HSE06+D3(BJ) gives Zn2STe [P3m1] a calculated Eg (direct) of 1.405 eV. PET-OMat-S (machine-learned potential) gives Cs2TiCl6 (cesium titanium(IV) chloride) [Fm-3m, #225] a cell volume per atom of 32.9 Å³/atom. In experiments on Cs2TiCl6 (Fm-3m), the volume is 29.64 Å³/atom (diffraction). PBE predicts that In7P2As5 [R3m, #160] has a heat of formation of -0.23 eV/atom. r²SCAN+rVV10 predicts that TlGaSSe [P3m1, #156] (remark: doubtful: it includes the strain energy of another functional's geometry) has a heat of formation of -0.44 eV/atom. MACE-MPA-0 (machine-learned potential) predicts that CoCu5 [P-3m1] has a cell volume per atom of 11.8 Å³/atom. PBE predicts that Mg3GaN [Pm-3m, #221] has a bulk modulus of 72 GPa. PBE predicts that TiPtAl2 [Fm-3m] (+0.5% uniaxial strain along [110]) has a calculated energy gap of 0.00 eV. MACE-MPA-0 (machine-learned potential) predicts that Li2TaSbN4 [C2/m, #12] has a lowest optical-branch frequency at the BZ center (negative for an imaginary mode) of -116.5 cm⁻¹.